NiCr2O4 (space group Fd-3m), -2.25% uniaxial strain along [001] by DFT-PBEsol → calculated band gap E$_{g}$ 0.00 eV; vs measured: unstrained NiCr2O4 (spinel, Fd-3m): optical gap = 1.8 eV (ceramic, 298 K, UV-Vis absorption)
ordered GeS$_{0.25}$Se$_{0.75}$ (space group Pm) by rev-vdW-DF2 (remark: doubtful) → direction-averaged hole mass m$_{h}$ (harmonic mean) 0.487 m0
ordered Zr$_{0.5}$Ti$_{0.5}$SnS$_{4}$ (space group P2/m), keeping the ZrTiSn$_{2}$Se$_{8}$ lattice by PBE+D3(BJ) → average DOS within approximately ±0.4 eV of the Fermi level 0.189 states/eV per atom
NbZn$_{2}$ (space group Fd$\bar{3}$m) by optB88-vdW (remark: without LO-TO splitting) → maximum zone-center phonon frequency (no LO-TO splitting) 324 1/cm
CoNi3Si8 (space group Pmmm), +1% biaxial strain in the (001) plane by DFT (r2SCAN) → average volume per atom 12.9 Å3/atom
BaIn$_{2}$P$_{2}$ (space group P6$_{3}$/mmc) by HSE06@PBE → calculated band gap E$_{g}$ 0.74 eV
ordered RuGe$_{0.25}$Si$_{0.75}$ (space group R3), (0001)-plane biaxial strain: +1.5% by PET-OMAD-S+D3(BJ) (machine-learned potential) → E(ε) − E(0) 7.129 meV atom⁻¹, average of the two in-plane principal stresses (tension taken as positive) 5.874 GPa
ordered Mg$_{0.25}$Zn$_{0.75}$O (space group P3m1) by GLLB-SC → calculated minimum vertical band gap 2.998 eV; vs measured: Mg0.25Zn0.75O (alloy, wurtzite, P63mc): band gap = 3.8 eV (film, 300 K, optical absorption)
CoRu$_{2}$Ni (space group Cm) by optB88-vdW → average DOS within approximately ±0.2 eV of the Fermi level 1.367 states/eV per atom, mean Fermi velocity ⟨v$_{F}$⟩ 3.039 10⁵ m/s, DOS spin polarization near E$_{F}$ -18.58 %, maximum local spin moment 0.996 μB
ordered SnS$_{1.5}$Se$_{0.5}$ (space group P3m1), external pressure of 1.5 GPa by PBE+D3(BJ) (remark: doubtful) → mean clamped-ion dielectric constant 10.01
Fe$_{3}$CoNi$_{8}$ (space group Pmmm), (100)-plane biaxial strain: -0.75% by DFT-PBEsol → magnetic moment 1.21 μ_B/atom
AuScSn$_{2}$O$_{6}$ (space group Pmm2), external pressure of 7.5 GPa by DFT-PBEsol → largest Au–ligand distance in the first coordination shell 2.264 angstrom, volume change -8.215 %
ZrPtAs$_{2}$Cl$_{2}$ (space group P2/m), external pressure of 3 GPa by r²SCAN+D3(BJ) → average volume per atom 20.7 Å3/atom
LiNbO3-type MgSnO$_{3}$ by DFT-PBE → calculated minimum vertical band gap 2.623 eV
Pt$_{7}$Si$_{4}$ (space group Imm2), external pressure of 8 GPa by MACE-MPA-0 (machine-learned potential) → average volume per atom 14.4 Å3/atom
CsMgBiH$_{6}$ (space group P3m1) by DFT (r2SCAN) (remark: doubtful: the cell is unstable against strain in DFT) → bulk elastic modulus 9 GPa